Simulation summary

Q: What does r2SCAN+rVV10 give for β-As2Te3 [R-3m]?
A: The density is 6.24 g/cm³ and the cohesive energy is 2.72 eV/atom.
When As2Te3 (C2/m) is measured, the cohesive energy is 2.64 eV per atom (heats of formation). When As2Te3 (monoclinic, C2/m) is measured, the density is 6.25 g/cm³.

Task: estimate the DD-r2SCANH with spin-orbit coupling result for tetragonal Li2BaSnTe4 [I-42m].
Answer: theoretical band gap 1.45 eV

Task: estimate the r2SCAN with spin-orbit coupling result for Te2O5 [P21].
Answer: spin splitting at the valence edge in r2SCAN 5 meV, spin splitting at the conduction edge in r2SCAN 7 meV, linear coefficient of the conduction edge's spin splitting in r2SCAN 0.11 eV Å, share of Rashba's pattern in the conduction edge's spins in r2SCAN 20 % and share of the conduction edge's spins on one axis in r2SCAN 58 %

Task: estimate the r²SCAN result for orthorhombic Sr2Al3 [Fdd2].
Answer: net moment 0.00 μB/atom

Task: estimate the r2SCAN+D4 result for tetragonal BiOS(102) [I4/mmm].
Answer: surface energy 0.62 J/m2

Task: estimate the DD-RSH-CAM result for triclinic CaNbO4 [P-1].
Answer: theoretical band gap by DD-RSH-CAM 6.37 eV

Task: estimate the r²SCAN result for hexagonal Li2CaPt3(10-11) [P6/mmm].
Answer: surface energy 1.07 J/m2

Task: estimate the r²SCAN result for trigonal MgNb2Ru3 [P-3m1].
Answer: bulk modulus 221 GPa

Q: What does r²SCAN give for tetragonal Hf2N(211) [P42/mnm]?
A: The work function is 3.37 eV.

Task: estimate the r²SCAN result for triclinic Cs3Eu4CdMo8O32 [P1].
Answer: theoretical band gap 0.00 eV

Q: What does an optimally tuned hybrid with spin-orbit coupling give for Zn2SiSe4 [I-42m]?
A: The theoretical band gap is 3.75 eV.

Task: estimate the PBEsol, quasi-harmonic to first order result for CrB-type ScGa.
Answer: mean linear thermal expansion at 300 K by PBEsol 11.1 10⁻⁶/K, mean linear thermal expansion from 300 to 1000 K by PBEsol 11.6 10⁻⁶/K, mean Grüneisen parameter at 300 K by PBEsol 1.28 and thermal pressure coefficient at 300 K by PBEsol 2.65 MPa/K

Q: What does r2SCAN+rVV10 give for Cs2SnAs2Se9 [P21]?
A: The net moment is 0.00 μB/atom.

Q: What does a fit to the RPA's screening (on r2SCAN's bands) give for SrZnAsF [P4/nmm]?
A: The inverse range of the screening is 1.25 Å⁻¹.

Q: What does r²SCAN give for tetragonal CuCd2GaSe4 [I-42m]?
A: The electronic permittivity by r2SCAN is 8.18.

Q: What does linear response in LDA give for HoMgGe [P-62m]?
A: The largest Stoner factor is 0.70.

Task: estimate the r²SCAN result for LiMgPdSn-type VFeCoSi.
Answer: largest atomic moment 1.26 μB, magnetisation 0.52 T, size of the spin polarisation at Fermi level 89 % and lead of parallel spins over the best other order 64 meV per magnetic atom
Experimentally, VFeCoSi (alloy, Fm-3m) has a saturation moment per atom of 0.525 μB (film, 10 K, saturation magnetisation).

Q: What does r2SCAN+rVV10 give for Sn2Sb2Te4S [P-3m1]?
A: The density is 6.07 g/cm³, the energy above competing phases is 50 meV/atom, the cohesive energy is 3.05 eV/atom and the states at Fermi level is 0.05 per eV per atom.

Q: What does GGA-PBEsol give for tetragonal Ni2B(332) [I4/mcm] (without spin polarization)?
A: The surface energy is 2.69 J/m2.

Q: What does r²SCAN give for orthorhombic NbNi2B2 [Pmmn]?
A: The energy of formation is -0.34 eV/atom.

Q: What does r²SCAN give for Sr2GeS4 [Ama2]?
A: The shear modulus is 19 GPa and the Young's modulus is 49 GPa.

Q: What does r2SCAN+rVV10 give for triclinic Bi24OsAs7S48 [P1]?
A: The net moment is 0.04 μB/atom.

Task: estimate the HSE06+D3 result for tetragonal CdBe4Te5 [I-4m2].
Answer: energy of formation -0.42 eV/atom

Task: estimate the r2SCAN, for its lowest face result for Sc3VO6 [Ia-3].
Answer: surface energy 1.12 J/m² and ionisation energy of the face 3.98 eV